Calculated properties

Crystal & Space group & System & Method & Remark & Result & observed \\
\hline
rhombohedral sodium indate (NaInO$_2$) & R$\bar{3}$m & -1.5% uniaxial deformation along [0001] & GGA-PBEsol & - & CBM effective mass 0.27 m_e & - \\
2H-copper scandium oxide & P6$_3$/mmc & - & PET-OMat-S (machine-learned potential) & - & directionally averaged lattice thermal conductivity κ$_L$ at 300 K 20.62 W/m-K; basal-plane (⊥ c) lattice thermal conductivity at T = 300 K 17.72 W/m-K; κ$_L$ along the c axis at 300 K 26.41 W/m-K; mean phonon thermal conductivity κ$_{ph}$ at 300 K, excluding phonon-isotope scattering 21.18 W/m-K & - \\
hexagonal HfWRuC & P$\bar{6}$m2 & - & GGA-PBEsol & - & calculated E$_{gap}$ 0.00 eV & - \\
rhombohedral ordered Sc$_{0.5}$Al$_{0.5}$N & R$\bar{3}$m & under biaxial strain of -2.4% in the (0001) plane & AM05 & - & volume 9.4 Å3/atom & - \\
tetragonal zirconium silicon telluride (ZrSiTe) & P4/nmm & - & GGA-PBEsol & - & calculated E$_{gap}$ 0.00 eV & - \\
MgZn2Se3 & I-4m2 & - & PET-OMat-S (machine-learned potential) & without LO-TO splitting & highest-frequency Γ mode without LO–TO splitting 311 cm⁻¹ & - \\
rock-salt magnesium oxide & - & external pressure of 6 GPa & GW (G₀W₀@PBE) & - & calculated lowest direct band-gap energy E$_{dir}$ 7.596 eV & MgO (rock salt, Fm-3m) at ambient pressure: band gap 7.83 eV \\
LiMgN & F-43m & - & GGA-PBEsol & - & density 2.456 g/cm3; nearest-neighbor distance averaged over all atoms 2.150 angstrom; cell parameter a 4.965 angstrom; mean distance between the magnesium site and the 4 closest atoms 2.150 angstrom & a = 4.97 Å (filled zincblende); LiMgN (antifluorite type): density 2.41 g/cm³ \\
cubic K$_4$Cl$_3$F & Pm$\bar{3}$m & - & GGA-PBE & - & calculated E$_{gap}$ 4.72 eV & - \\
AlB2P2As & I-4m2 & +0.5% uniaxial strain along [001] & GGA-PBEsol & - & strain energy per atom 0.239 meV atom⁻¹; σ$_{uniaxial}$ (tensile > 0) 1.051 GPa & - \\
trigonal RuIr & P$\bar{3}$m1 & - & GGA-PBE & - & near-Fermi-level density of states (DOS, window half-width ≈ 0.2 eV) 0.865 states/eV per atom; ⟨v$_F$⟩ 5.304 10⁵ m/s; Drude ħω_p (rms average over x, y and z) 8.003 eV; ω$_p$ (basal plane) 8.419 eV; Drude plasma energy ħω_p along the c axis 7.100 eV; direction-averaged ρλ 5.125 10⁻¹⁶ Ω m² & - \\
ZB gallium arsenide & - & +3% uniaxial deformation along [001] & PBE0 & - & calculated E$_{gap}$ 1.74 eV & unstrained GaAs (sphalerite, F-43m): band gap 1.43 eV (at Γ) \\
cubic VZn$_3$ & Pm$\bar{3}$m & external pressure of 4 GPa & GGA-PBEsol & - & cell parameter a 3.731 angstrom; density 7.901 g/cm3; nearest-neighbor distance averaged over all atoms 2.638 angstrom; minimum first-shell coordination distance d$_{min}$ of V 2.638 angstrom; maximum first-shell V–neighbour separation r$_{max}$ 2.638 angstrom; relative change in volume ΔV/V$_0$ -2.734 % & VZn3 (Pm-3m) at ambient pressure: a = 3.848 Å (diffraction) \\
rhombohedral ordered RbO$_3$I$_{0.5}$Br$_{0.5}$ & R3m & - & DFT-LDA & - & volume 16.3 Å3/atom & - \\
tetragonal rutile tin dioxide & - & external pressure of 12 GPa & GGA-PBEsol & without LO-TO splitting & highest-frequency Γ mode without LO–TO splitting 803 cm⁻¹ & SnO2 (P42/mnm) at ambient pressure: highest zone-centre phonon 781 cm⁻¹ (Raman) \\
cristobalite-type BPO4 & I-4 & - & PW91 & - & calculated lowest direct band-gap energy E$_{dir}$ 7.672 eV & - \\
fcc calcium & - & - & r²SCAN & - & electron-phonon coupling strength λ 0.125; 300 K electron mean free path 24.56 nm & - \\
NaCl-type barium sulfide & - & - & GW (G₀W₀@LDA) & - & calculated lowest direct band-gap energy E$_{dir}$ 3.725 eV & smallest direct gap 3.94 eV (NaCl structure, 2 K, at X) \\
rhombohedral ordered Ga$_{0.5}$Al$_{0.5}$P & R3m & - & vdW-DF-cx & - & hole effective mass (harmonic mean over directions) 0.267 m_e & - \\
rock-salt tin arsenide & - & +2% uniaxial deformation along [001] & r²SCAN & - & in-plane ρ$_0$ × λ (⊥ c) 9.581 10⁻¹⁶ Ω m²; ρλ product along [001] 9.788 10⁻¹⁶ Ω m²; strain energy per atom 4.102 meV atom⁻¹; σ$_{uniaxial}$ (tensile > 0) 2.662 GPa & - \\
fcc iridium & - & - & GGA-PBEsol & - & volume 14.0 Å3/atom & volume 14.15 Å³/atom (diffraction) \\
AlBP2 & R3m & -0.5% biaxial strain in the (11-20) plane & GGA-PBEsol & - & bulk modulus 111 GPa & - \\
TiGa2 & P6/mmm & - & r²SCAN & - & volume 15.5 Å3/atom & - \\
TiWGe4 & P4/mmm & - & r²SCAN & - & formation energy -0.07 eV/atom & - \\